- orthorhombic MgCd₂ZnSe₄ [Amm2], -2.4% uniaxial deformation along [100]: PET-OMAD-S+D3(BJ) (machine-learned potential) energy relative to the unstrained cell 2.179 meV/atom, uniaxial stress, positive in tension -1.156 GPa
- orthorhombic BaAg₂ZrTe₄ [Cmm2], +3% uniaxial deformation along [100]: PBE (remark: without LO-TO splitting) highest zone-center phonon 227 cm⁻¹
- tetragonal magnesium oxide [P4₂/mnm]: PBEsol lowest optical phonon at the zone centre (negative if imaginary) 103.5 cm⁻¹
- germanium selenide, free-standing 2D crystal, -1.6% in-plane uniaxial strain perpendicular to the shortest lattice vector: HSE06@PBE (remark: doubtful) electron affinity 3.61 eV
- Hf3Ti3AuAl2 [Amm2]: MACE-MPA-0 (machine-learned potential) lowest optical phonon at the zone centre (negative if imaginary) 57.49 cm⁻¹
- hexagonal ZrRu₆Ge₃Si₃ [P-6m2]: PW91 density of states within about 0.4 eV of the Fermi level 0.892 states/eV per atom
- rhombohedral potassium nitrate [R3m], +3% strain along the [1-100] axis, no transverse cell relaxation: LDA (remark: doubtful: it relaxed to a cell whose proportions differ from the given one's by over 8%) energy relative to the unstrained cell 2.368 meV/atom, uniaxial stress, positive in tension 1.815 GPa
- orthorhombic chromium tantalate [Cmmm], -3% isotropic strain within the (001) plane: PBE magnetic moment 0.50 μB per atom
- cubic sodium tantalate [Pm-3m]: SevenNet-0+D3(BJ) (machine-learned potential) volume 12.5 Å³ per atom; vs lab value: volume = 12.15 Å³/atom (diffraction)
- rhombohedral ordered Sn₀.₅Ge₀.₅Se [R-3m], -1.2% isotropic strain within the (0001) plane: PBE calculated band gap 0.00 eV
- orthorhombic tantalum pentoxide [Cmmm]: PBEsol density 7.584 g/cm³, mean distance to the nearest neighbour 1.936 Å, lattice constant a 3.845 Å, lattice constant b 13.02 Å, lattice constant c 3.866 Å, shortest distance from Ta to another atom 1.903 Å; vs lab value: Ta2O5 (rhombic): density = 8.2 g/cm³
- SrLuCuS3 [Cmcm], +1.5% biaxial strain in the (001) plane: r²SCAN energy relative to the unstrained cell 3.762 meV/atom, mean in-plane stress, positive in tension 2.071 GPa
- hexagonal InScO₃ [P6₃/mmc], cell parameters taken from InGaO₃: PBEsol (remark: without LO-TO splitting) highest zone-center phonon 739 cm⁻¹
- In2GaAlS6 [R3]: PBE+D2 hole mass (harmonic mean over directions) 0.694 m_e
- VSeTe, free-standing 2D crystal, ΔL/L0 = +3% along the in-plane direction orthogonal to a shortest lattice vector, other dimensions clamped: PBEsol magnetic moment 0.30 μB per atom
- InNaO [P4/mmm], +2% biaxial strain in the (001) plane, other dimensions held: PBEsol density of states within about 0.2 eV of the Fermi level 0.220 states/eV per atom, mean Fermi velocity 5.604 10⁵ m/s, energy relative to the unstrained cell 3.289 meV/atom, mean in-plane stress, positive in tension 1.690 GPa
- rhombohedral ordered Ta₀.₅Nb₀.₅C [R-3m]: LDA density of states within about 0.2 eV of the Fermi level 0.332 states/eV per atom, mean Fermi velocity 7.693 10⁵ m/s
- LaBi3 [Pm-3m]: RPBE density of states within about 0.2 eV of the Fermi level 0.597 states/eV per atom
- L12 scandium trialuminide: PBE volume 17.3 Å³ per atom
- tetragonal ordered W₀.₅Mo₀.₅O₂ [P-42₁m]: PET-MAD-S 1.6 (machine-learned potential) volume 11.1 Å³ per atom
- Sr2ZrRuO6 [P4/mmm], started as P4mm: PBE density 5.693 g/cm³, mean distance to the nearest neighbour 2.174 Å, lattice constant a 4.079 Å, lattice constant c 8.127 Å, shortest distance from Ru to another atom 1.972 Å
- trigonal ordered Ge₀.₆₂₅Si₀.₃₇₅ [P3m1]: PET-OMAD-S (machine-learned potential) formation energy 0.01 eV per atom
- rhombohedral YLuO₃ [R32]: r²SCAN+rVV10 (remark: doubtful: it includes the strain energy of another functional's geometry) formation energy -3.92 eV per atom
- orthorhombic CuAl₃ [Cmmm]: EAM (force field) shear modulus (Hill average) 60.24 GPa, Young's modulus (Hill average) 160.5 GPa, Poisson's ratio (Hill average) 0.333, longitudinal speed of sound in a polycrystal 7.475 km/s, transverse speed of sound in a polycrystal 3.745 km/s, elastic Debye temperature 519.3 K